With DFT (PBE), we obtain for MoNTa in P4/nmm a ΔE_f of -0.8 eV/atom.
With PBE+U, we obtain for AlCr2O8W in Imm2 a ΔE_f of -2.4 eV/atom.
Calculations on CoB2O3F2 in Cmc21 with r²SCAN+rVV10 yield a ΔE_f of -2.5 eV/atom.
Calculations on GaSe4Ta4Te4 in F-43m with DFT (PBE) yield a ΔE_f of -0.4 eV/atom.
Calculations on Al2O6Te in P42/mnm with r2SCAN meta-GGA yield a ΔE_f of -2.4 eV/atom.
With r2SCAN meta-GGA, we obtain for AsLiO2 in Pca21 a ΔE_f of -1.7 eV/atom.
With r2SCAN meta-GGA, we obtain for SrAu2 in Fd-3m a ΔE_f of -0.6 eV/atom.
Calculations on Ra2ScUO6 in Fm-3m with r2SCAN meta-GGA yield a ΔE_f of -3.5 eV/atom.
Calculations on HLaNiSi in I41md with DFT (PBE) yield a ΔE_f of -0.6 eV/atom.
Calculations on BF4Tl in I41/amd with r²SCAN+rVV10 yield a ΔE_f of -2.8 eV/atom.
With r²SCAN+rVV10, we obtain for K3LaP6 in R-3c a ΔE_f of -0.7 eV/atom.
With r2SCAN meta-GGA, we obtain for Li3Nb4S8 in P-3m1 a ΔE_f of -1.4 eV/atom.
With r²SCAN+U, we obtain for Tl2MgNiF6 in P4/mmm a ΔE_f of -2.6 eV/atom.
Calculations on Br6PbPt in P42/m with r2SCAN meta-GGA yield a ΔE_f of -0.7 eV/atom.
With r2SCAN meta-GGA, we obtain for Li2ZnSn in Fm-3m a ΔE_f of -0.3 eV/atom.
Calculations on Cs2SrCaBi2 in Pccm with r²SCAN+rVV10 yield a ΔE_f of -0.9 eV/atom.
Calculations on Li2O in P4/n with r2SCAN meta-GGA yield a ΔE_f of -1.9 eV/atom. Experiment gives Li2O (Fm-3m) a formation enthalpy of -598 kJ/mol (298 K, Kubaschewski thermochemical tables).
Calculations on Be3N4Re in P-43m with r2SCAN meta-GGA yield a ΔE_f of -0.7 eV/atom.
With r²SCAN+U+rVV10, we obtain for Cl3CrRb in Pm-3m a ΔE_f of -1.8 eV/atom.
Calculations on Bi2CuLi5 in I-42d with r²SCAN+rVV10 yield a ΔE_f of -0.5 eV/atom.
With DFT (PBEsol), we obtain for AgKSe in P4/nmm a ΔE_f of -0.7 eV/atom.
With r2SCAN meta-GGA, we obtain for rock-salt AlN a ΔE_f of -1.5 eV/atom. In experiments on AlN (hexagonal, P63mc), the formation enthalpy is -318 kJ/mol, or -1.65 eV/atom (298.15 K).
With DFT (PBE), we obtain for BrH3Mn2O3 in R-3m a ΔE_f of -1.1 eV/atom.
Calculations on AlCa5Pt2 in I4/mcm with r2SCAN meta-GGA yield a ΔE_f of -0.5 eV/atom.